{"formula": "In3B4N7", "sg": "Cm, no. 8", "case": "pressurized to 2 GPa", "xc": "r²SCAN+rVV10", "hole mass (harmonic mean over directions) [m_e]": 1.437}
{"formula": "t-zirconium oxide", "xc": "GLLB-SC", "remark": "doubtful", "hole mass (harmonic mean over directions) [m_e]": 1.701}
{"formula": "GaB5N4P2", "sg": "Amm2, no. 38", "xc": "r²SCAN+D3(BJ)", "remark": "doubtful", "hole mass (harmonic mean over directions) [m_e]": 0.491}
{"formula": "Mo2S3Te", "case": "sheet, -1.5% biaxial strain in its plane", "xc": "r²SCAN", "hole mass (harmonic mean over directions) [m_e]": 4.050, "energy relative to the unstrained cell [meV/atom]": 7.284, "mean in-plane stress, positive in tension [N/m]": -2.467}
{"formula": "K2AuCuO4", "sg": "Amm2, no. 38", "xc": "PBEsol+U", "remark": "doubtful", "hole mass (harmonic mean over directions) [m_e]": 2.280}
{"formula": "Ti2N2O", "sg": "Imm2, no. 44", "case": "using the Ge2N2O cell parameters", "xc": "PBE+U", "hole mass (harmonic mean over directions) [m_e]": 2.232}
{"formula": "Al3B5N8", "sg": "Pmm2, no. 25", "case": "pressurized to 3 GPa", "xc": "r²SCAN", "remark": "doubtful", "hole mass (harmonic mean over directions) [m_e]": 1.249}
{"formula": "ScInO3", "sg": "R32, no. 155", "case": "-1% (0001) biaxial strain", "xc": "revPBE", "remark": "doubtful", "hole mass (harmonic mean over directions) [m_e]": 1.397}
{"formula": "KScTi2O6", "sg": "Amm2, no. 38", "xc": "PBE", "hole mass (harmonic mean over directions) [m_e]": 1.738}
{"formula": "Ba2Bi2O5", "sg": "P21/c", "case": "-2.4% biaxial strain in the (001) plane", "xc": "BLYP", "remark": "doubtful", "hole mass (harmonic mean over directions) [m_e]": 1.406}
{"formula": "Si3GeN4SeO", "sg": "P1, no. 1", "case": "ε_biax = +1.5% in the (100) plane, all other strains zero", "xc": "revTPSS", "remark": "doubtful", "hole mass (harmonic mean over directions) [m_e]": 3.407}
{"formula": "SnO (stannous oxide)", "sg": "Pmn21, no. 31", "case": "+1% [001] uniaxial strain", "xc": "revPBE+D3(BJ)", "remark": "doubtful: it relaxed to a cell whose proportions differ from the given one's by over 8%", "hole mass (harmonic mean over directions) [m_e]": 1.070, "energy relative to the unstrained cell [meV/atom]": 0.181, "uniaxial stress, positive in tension [GPa]": 0.348}
{"formula": "thortveitite (Sc2Si2O7)", "sg": "C2/m", "xc": "PBE", "hole mass (harmonic mean over directions) [m_e]": 3.247}
{"formula": "Sc2InGaO6", "sg": "R3, no. 146", "case": "ε_biax = -2.25% in the (10-10) plane, all other strains zero", "xc": "PBE", "remark": "doubtful", "hole mass (harmonic mean over directions) [m_e]": 1.979}
{"formula": "Y3Au3Sb4", "sg": "I-43d", "case": "+2.4% biaxial strain in the (001) plane", "xc": "r²SCAN", "hole mass (harmonic mean over directions) [m_e]": 0.809, "energy relative to the unstrained cell [meV/atom]": 12.52, "mean in-plane stress, positive in tension [GPa]": 3.326}
{"formula": "BiScO3 (bismuth scandate)", "sg": "R3c, no. 161", "case": "ε_biax = -1.5% in the (0001) plane, all other strains zero", "xc": "PBE", "remark": "doubtful", "hole mass (harmonic mean over directions) [m_e]": 2.224}
{"formula": "Na4SeSO8", "sg": "F222", "case": "-3.6% uniaxial strain along [100]", "xc": "r²SCAN+D3(BJ)", "remark": "doubtful", "hole mass (harmonic mean over directions) [m_e]": 4.369}
{"formula": "BaAl2HfO6", "sg": "P4/mmm", "case": "at 6 GPa", "xc": "PBE", "remark": "doubtful", "hole mass (harmonic mean over directions) [m_e]": 2.005}
{"formula": "SrZnAsI", "sg": "Pmm2, no. 25", "xc": "PBE", "remark": "doubtful", "hole mass (harmonic mean over directions) [m_e]": 2.286}
{"formula": "NaMnBi", "sg": "P4/nmm, no. 129", "case": "+0.75% (110) biaxial strain", "xc": "r²SCAN", "hole mass (harmonic mean over directions) [m_e]": 0.249, "largest spin moment on one atom [μB]": 4.198, "energy relative to the unstrained cell [meV/atom]": 0.481, "mean in-plane stress, positive in tension [GPa]": 0.383, "experiment": "unstrained NaMnBi (P4/nmm): ordered moment 4.5 μB (for Mn, give or take 0.1, at 16 K, by neutron diffraction)"}
{"formula": "TiO2 (titania)", "sg": "Fm-3m, no. 225", "case": "using the ZrO2 cell parameters", "xc": "r²SCAN", "hole mass (harmonic mean over directions) [m_e]": 0.574, "experiment": "unstrained TiO2 (anatase, I41/amd): hole mass 0.8 m_e (298 K)"}
{"formula": "Mg3CdZn4O8", "sg": "Pm, no. 6", "case": "sheared by +4.5% between the [001] and [010] axes", "xc": "PBE", "hole mass (harmonic mean over directions) [m_e]": 0.727, "energy relative to the unstrained cell [meV/atom]": 3.133, "shear stress [GPa]": 1.745}
{"formula": "Sn4Ge2SeTe5", "sg": "P3m1, no. 156", "case": "ε_biax = +3% in the (0001) plane, all other strains zero", "xc": "PBEsol", "hole mass (harmonic mean over directions) [m_e]": 0.123, "energy relative to the unstrained cell [meV/atom]": 16.20, "mean in-plane stress, positive in tension [GPa]": 2.839}
{"formula": "h-boron nitride", "sg": "P63/mmc, no. 194", "xc": "PBE", "remark": "doubtful", "hole mass (harmonic mean over directions) [m_e]": 1.123}